{"formula": "(110) Co2Na7RbO6 surface", "sg": "C2/m, #12", "case": "outermost layer a half-occupied layer of Rb, subsurface Na", "xc": "r2SCAN+U", "γ_surf [J/m2]": 0.43}
{"formula": "Ti6Li2O13", "sg": "C2/m, #12", "case": "Li_i, at the defect's most favorable μ limit", "xc": "r2SCAN with HSE06 band edges", "remark": "further charges may be stable", "energy of formation for net charge +1 with the electron chemical potential at the VBM [eV]": -3.32}
{"formula": "(0001) Mg3Sc6O surface", "sg": "R-3m, #166", "case": "outermost layer 3 Sc, subsurface Sc3Mg3 and, on the other side, outermost layer O, subsurface 3 Sc", "xc": "r2SCAN meta-GGA", "surface energy γ̄ (mean of top and bottom surfaces) [J/m2]": 1.09, "mean tensile surface stress averaged over in-plane directions [N/m]": 0.0}
{"formula": "K2NiF4-type Ca2GeO4", "case": "V_Ca, at the defect's most favorable μ limit", "xc": "r2SCAN with HSE06 band edges", "defect formation enthalpy with the Fermi energy at midgap [eV]": 0.73}
{"formula": "(100) WYN3 surface", "sg": "Ama2, #40", "case": "outermost layer WYN3, subsurface WYN3", "xc": "r2SCAN meta-GGA", "out-of-plane displacement of outer yttrium atoms (positive away from the slab centre) [angstrom]": -0.14, "out-of-plane displacement of outer tungsten atoms (positive away from the slab centre) [angstrom]": -0.16}
{"formula": "MgGe2O5", "sg": "P-1, #2", "case": "hole self-trapping", "xc": "r2SCAN meta-GGA", "EST [eV]": 0.91, "trap level above the valence band edge [eV]": 2.48, "lattice distortion energy [eV]": 1.57}
{"formula": "Mo0.65Ru0.35S2", "sg": "R3m", "case": "random alloy", "xc": "r2SCAN+rVV10", "mean abs. μ_spin in Mo spheres [μ_B]": 0.10, "mean abs. μ_spin in Ru spheres [μ_B]": 0.08}
{"formula": "PtRb2Cl6", "sg": "Fm-3m, #225", "case": "Rb_Pt, at the defect's most favorable μ limit", "xc": "r2SCAN+rVV10 with HSE06 band edges", "energy of formation for net charge +2 with the electron chemical potential at the VBM [eV]": 3.11, "energy of formation for net charge +1 with the electron chemical potential at the VBM [eV]": 3.52, "energy of formation for net charge -2 with the electron chemical potential at the VBM [eV]": 10.20, "energy of formation for net charge -3 with the electron chemical potential at the VBM [eV]": 12.83}
{"formula": "(0001) Bi2Ca3Te6 surface", "sg": "R-3m, #166", "case": "outermost layer Te, subsurface Bi, from the bulk band edges", "xc": "HSE06 hybrid DFT", "ionization potential (IP) [eV]": 5.39}
{"formula": "(100) T-phase Al18Mn2Mg3 surface", "case": "outermost layer 2 Al, subsurface MgAl4", "xc": "r2SCAN meta-GGA", "E_vac − EF [eV]": 4.26}
{"formula": "MgGa2S4", "sg": "R-3m", "xc": "r2SCAN+rVV10", "atomic volume [Å3/atom]": 20.6, "experiment": "MgGa2S4 (C2/c): volume 20.81 Å³/atom (diffraction)"}
{"formula": "W0.949Sn0.051S2", "sg": "R3m, #160", "case": "substitutionally disordered alloy", "xc": "r2SCAN+rVV10", "formation enthalpy [eV atom⁻¹]": -0.83}